crystal  symmetry  case  method  result  lab value
Ca₃P₂  P3̄m1  uniaxially strained by -1% along [112̄0]  GW (G0W0@PBE)  theoretical smallest direct gap 2.593 eV  -
AlN₃Sc₂  Immm  -  r²SCAN  hole mass (harmonic mean over directions) 0.418 m_e  -
Nb  Im-3m  +2% biaxial strain in the (001) plane  GGA-PBEsol  density of states within about 0.2 eV of the Fermi level 1.504 states/eV per atom; mean Fermi velocity 5.499 10⁵ m/s; mean in-plane stress, positive in tension 4.375 GPa  -
Ga-I  -  uniaxially strained by -2.4% along [010]  MACE-MPA-0 (machine-learned potential)  volume 20.2 Å³/atom  unstrained Ga (Cmce): volume = 19.47 Å³/atom (diffraction)